Computed values

Formula, Space group, Method, Remark, Enthalpy of formation [eV/atom], expt.
MoRh4Pt4, I4/mmm, r2SCAN+D3(BJ), doubtful: it includes the strain energy of another functional's geometry, -0.2, -
KInTe2, "I4/mcm, #140", PET-OMat-S (machine-learned potential), -, -0.7, -
CrB-type HfAl, "Cmcm, #63", vdW-DF-cx, doubtful: it includes the strain energy of another functional's geometry, -0.4, formation enthalpy -79.79 kJ/mol (direct synthesis calorimetry)
Ga2Al3O8, "C2/m, #12", DFT-PBEsol, -, -2.4, -